First-principles data

Q: What does rigid-ion Morse (force field) give for rutile-type zirconium dioxide?
A: The volume per atom is 12.8 Å^3/atom.
Experiment gives ZrO2 (P21/c) a volume of 11.74 Å³/atom (diffraction).

Q: What does MACE-MPA-0 (machine-learned potential) give for rhombohedral ordered Al$_{1.5}$In$_{0.5}$S$_3$ in R3?
A: The volume per atom is 18.7 Å^3/atom.

Task: estimate the DFT-PBEsol result for FeAl in Pm-3m.
Answer: volume per atom 11.5 Å^3/atom
When FeAl (Pm-3m) is measured, the volume is 12.32 Å³/atom (diffraction).

Q: What does SevenNet-l3i5 (machine-learned potential) give for CrFeAs2 in Pmc21 (remark: doubtful: it relaxed to a cell whose proportions differ from the given one's by over 8%)?
A: The volume per atom is 14.2 Å^3/atom.